rhombohedral boron phosphide (BP) (R3m) / DFT-HSE06 / calculated minimum vertical gap between the valence and conduction bands: 3.96 eV / crystallographic density Dx: 3.00 g/cm³; vs observed: BP (F-43m): smallest direct gap 4.25 eV (film, photo- and electroreflectance); BP (cubic, F-43m): density 2.97 g/cm³
orthorhombic rubidium tetraselenotungstate (Rb2WSe4) (Pnma) / DFT-HSE06 / formation energy from the elements: -0.9 eV/atom
rhombohedral Bi6Cs2Pb5Ti9 (R-3m) / r2SCAN+rVV10 (remark: the magnetic order is undecided) / net magnetic moment μ: 0.1 μB/atom
La5Si3O13 (P63/m) / DFT-r2SCAN / crystallographic density Dx: 5.47 g/cm³ / E_compound − E_competing phases: 49 meV atom⁻¹ / cohesive energy Ec: 6.86 eV/atom